Simulation summary

When zinc-blende SiC (-3% biaxial strain parallel to (001)) is calculated with non-SCC DFTB (tight binding) (remark: without LO-TO splitting), the top optical phonon is 892 cm⁻¹. In the lab, unstrained SiC (3C (zinc blende), F-43m) shows a highest zone-centre phonon of 797.5 cm⁻¹ (292 K, FTIR reflectance).
We ran PBE on SnGe$_{4}$Si$_{7}$ (space group Cm, no. 8) (remark: without LO-TO splitting) and found that its top optical phonon is 469 cm⁻¹.
When orthorhombic SiSe$_{2}$ (space group Ibam, no. 72) (+0.75% biaxial strain parallel to (001)) is calculated with r2SCAN+D3(BJ) (remark: without LO-TO splitting), the top optical phonon is 508 cm⁻¹. In the lab, unstrained SiSe2 (bulk chain structure of edge-sharing tetrahedra, Ibam) shows a highest zone-centre phonon of 515 cm⁻¹ (Raman).
We ran SevenNet-0 (machine-learned potential) on AgIn$_{2}$Sn$_{2}$ (space group I4mm, no. 107) (remark: without LO-TO splitting) and found that its top optical phonon is 82 cm⁻¹.